LiBaBi (P63/mmc): theory against experiment

Lattice constant c: calculated: DFT (r2SCAN) 9.258 Å; hybrid DFT (HSE06) 9.242 Å; DFT (PBEsol) 8.997 Å | lab: 9.079 Å (single crystal, 200 K, single-crystal X-ray diffraction)
Lattice constant a: calculated: DFT (r2SCAN) 5.007 Å; hybrid DFT (HSE06) 4.993 Å; DFT (PBEsol) 4.972 Å | lab: 4.992 Å (single crystal, 200 K, single-crystal X-ray diffraction)